- Zn4Hg2S3Se3 (space group No. 1), neutral Vac_Zn (site 1 of 4), supercell of 24 atoms: DFT-LDA (remark: doubtful) net μ_spin per cell 0.003 μB
- ordered Sn0.375Ge0.0625Si0.5625 (space group No. 8), neutral Vac_Si (site 7 of 9), supercell of 48 atoms: DFT-LDA calculated highest occupied to lowest unoccupied eigenvalue gap 0.000 eV
- Zr3SiN (space group Cmcm), (100) surface, 3.4 Å film: DFT-LDA electron work function 3.39 eV
- ordered Zr0.5Ti0.5Se2 (space group No. 10): HSEsol DOS within ~0.4 eV of EF 0.061 states/eV per atom
- ordered In0.6Al0.4As0.2Sb0.8 (space group No. 5), neutral Vac_Al, relative to the pure elements, supercell of 30 atoms: r2SCAN meta-GGA energy of formation 3.09 eV
- Pt3Rb2S4 (space group No. 69): HSE06 hybrid DFT lattice parameter a 6.429 Å, b lattice parameter 10.89 Å, c-axis length 13.34 Å [experimental value: a = 6.39, b = 10.84, c = 13.3 Å (diffraction, on the paper's own axes)]
- Mn4VTi3 (space group No. 123), neutral Va_Ti (site 1 of 2), supercell of 32 atoms: r2SCAN meta-GGA (remark: doubtful) mean outward relaxation of the nearest neighbours around the defect -0.038 Å, largest displacement magnitude among host-lattice atoms 0.042 Å
- SnTi2 (space group No. 63), In_Sn, 1 of 12 replaced: r2SCAN meta-GGA DOS within ~0.4 eV of EF 1.030 states/eV per atom